Within PBEsol, GaBPSb in P3m1 (-4.5% axial strain along [0001] at fixed cross-section) is found to have a theoretical band gap E_g of 0.37 eV.
BN in F-43m (-1.5% biaxial strain in the (001) plane) was studied in GW (G0W0@PBE), where its theoretical band gap E_g equals 5.88 eV. In experiments on unstrained BN (cubic, F-43m), the band gap is 6.4 eV.
hexagonal La2O2S in P-3m1 ((0001) in-plane biaxial strain of +2.4%, no out-of-plane cell relaxation) was studied in PBEsol, where its theoretical band gap E_g equals 2.93 eV.
Within HSE06, cubic BP is found to have a theoretical band gap E_g of 1.97 eV. Measurements on BP (F-43m) find a band gap of 2.2 eV (powder, optical spectroscopy).
K in Im-3m (-2% uniaxial strain along [110]) was studied in LDA, where its theoretical band gap E_g equals 0.00 eV. Measurements on unstrained K (bcc, Im-3m) find a band gap of 0 eV (a metal, no gap).
antifluorite Mg2Ge (in the unit cell of Mg2Si) was studied in PBEsol (remark: doubtful: the gap is so narrow that the bands may be crossed or inverted), where its theoretical band gap E_g equals 0.07 eV. Measurements on unstrained Mg2Ge (cubic, Fm-3m) find a band gap of 0.55 eV.
Within PBEsol, B1 HfC (under +3% shear between [001] and [110]) is found to have a theoretical band gap E_g of 0.00 eV.
ScAu2 in I4/mmm was studied in WC, where its theoretical band gap E_g equals 0.00 eV.
Within HSE06, NaBiSe2 in R-3m is found to have a theoretical band gap E_g of 1.73 eV.
Within HSE06@PBE, LiF in Fm-3m is found to have a theoretical band gap E_g of 11.44 eV. In experiments on it, the optical gap is 12.6 eV (lowest exciton).
Within HSE06@PBE, Cs2AgSbCl6 double perovskite (under 2 GPa pressure) is found to have a theoretical band gap E_g of 2.13 eV.
half-Heusler ZrPtGe in F-43m (in the unit cell of TiPtGe) was studied in HSE06, where its theoretical band gap E_g equals 2.01 eV.
Within PBEsol, zinc-blende GaSb in F-43m (under 2 GPa pressure) is found to have a theoretical band gap E_g of 0.27 eV. In experiments on GaSb (F-43m) at ambient pressure, the band gap is 0.8 eV (80 K, optical absorption edge).
KTaO3 in Pm-3m was studied in r2SCAN+rVV10, where its theoretical band gap E_g equals 2.59 eV. Experiment gives KTaO3 (Pm-3m) a band gap of 3.5 eV (n-type).
Within PW91, Mo in Im-3m (+0.8% biaxial strain in the (001) plane) is found to have a theoretical band gap E_g of 0.00 eV. Measurements on unstrained Mo (Im-3m) find a band gap of 0 eV (a metal, no gap).
LaAlGe in I4_1md was studied in PBEsol, where its theoretical band gap E_g equals 0.00 eV. In experiments on it, the band gap is 0 eV (body-centred tetragonal, LaPtSi type, metallic, no gap).